Within r2SCAN, trigonal lithium indium ditelluride (LiInTe2) in P3m1, #156 is found to have a reciprocal of the direction-averaged inverse hole effective mass of 0.409 mₑ.
Within r2SCAN, tetragonal LaLuH4 in P4/nmm, #129 (2/2 superlattice) is found to have a phonon contribution to the basal-plane electrical resistivity at room temperature of 20.09 μΩ-cm, a ρph(300 K) along c of 28.37 μΩ-cm, an electron-phonon interaction constant lambda of 0.327 and an electron mean free path λ (300 K) of 7.931 nm.
Within r2SCAN, hexagonal RbY2TlSe4 in P-6m2, #187 (remark: without LO-TO splitting) is found to have an ω_max(Γ) of 230 cm-1.
Within PBEsol, orthorhombic Ti2CSi in Pmc2_1, #26 is found to have a bulk modulus B of 203 GPa.
Within rSCAN, rhombohedral Hf2CSe in R-3m, #166 is found to have a DOS near EF (about ±0.2 eV) of 0.286 states/eV per atom and an avg. Fermi velocity vF of 3.625 10⁵ m/s.
Within MS-B86bl, Ag2SnSe3 in Imm2 is found to have a heat of formation of -0.17 eV per atom.
Within PET-MAD-S 1.6 (machine-learned potential), tetragonal Al2Zr2Zn in I4/mmm, #139 is found to have a bulk modulus B of 103 GPa.
CdZn3Te2Se2 in Amm2 was studied in Stillinger-Weber (force field), where its bulk modulus B equals 64 GPa.
Within PET-OMat-S (machine-learned potential), rhombohedral Cu2Ni4Sn3Sb3 in R32, #155 is found to have a modulus of rigidity (Hill average) of 37.99 GPa, a VRH-averaged elastic modulus E of 101.6 GPa, a highest Γ-point phonon frequency of the simulation cell of 255.6 cm-1, a mixing energy relative to Ni2SnSb and Cu2SnSb in the P-6m2 structure of -5.510 meV atom⁻¹, a VRH Poisson's ratio of 0.337 and a polycrystalline longitudinal sound velocity of 4.297 km/s.
Within PBEsol, B2NP in Pmc21 is found to have a polycrystalline longitudinal sound velocity of 12.77 km/s, a S-wave velocity of the polycrystalline material of 8.217 km/s and a Debye temperature from elastic constants of 1312 K.
monoclinic CdSbP in C2, #5 was studied in r2SCAN, where its length of lattice vector a equals 4.776 Å, its lattice parameter b equals 11.59 Å, its unit cell dimension c equals 6.255 Å, its crystallographic density Dx equals 5.461 g/cm^3, its ⟨dNN⟩ equals 2.470 Å and its conventional-cell β equals 111.4 °.
Within PBEsol, two-layer pseudowollastonite (CaSiO3) in C2/c (+1.2% uniaxial strain along [001]) is found to have a volume of 13.2 Å^3/atom. When unstrained CaSiO3 (C2/c) is measured, the volume is 13.27 Å³/atom (diffraction).